yttrium monoaluminate [Cmcm] was studied in r2SCAN shifted to the HSE06 gap, where its RI (long-wavelength limit) equals 1.77, its electronic dielectric constant equals 3.15, its refractive index at 589 nm equals 1.80, its Δn (long-wavelength limit) equals 0.007, its birefringence Δn at 589 nm equals 0.007 and its Abbe number Vd equals 53. In the lab, YAlO3 (Pnma) shows a refractive index of 1.95 and a size of the birefringence of 0.017 (single crystal, at 589 nm). In the lab, YAlO3 (orthorhombic distorted perovskite (Pbnm), Pnma) shows an electronic permittivity of 3.625 (single crystal, along b, 300 K, spectroscopic ellipsometry). the silver vanadium fluoride AgVF6 [R-3m] was studied in r2SCAN, where its calculated energy gap equals 1.66 eV. NdAu3Al7 [R-3c] was studied in r2SCAN (remark: metallic, and in good metals electrons carry most of the heat), where its bulk/shear modulus ratio equals 1.55, its longitudinal speed of sound equals 5.19 km/s, its S-wave velocity VS equals 3.05 km/s, its average elastic wave velocity vm equals 3.38 km/s, its Debye temperature θD equals 383 K and its κ_min equals 0.91 W/mK. Within r2SCAN, the Ca-Y-Au compound CaY2Au6 [P6/mmm] is found to have a L* of 81, a CIELAB a* (+ red, − green) of -5, a yellowness (b*) of 16 and a chroma C* of 17.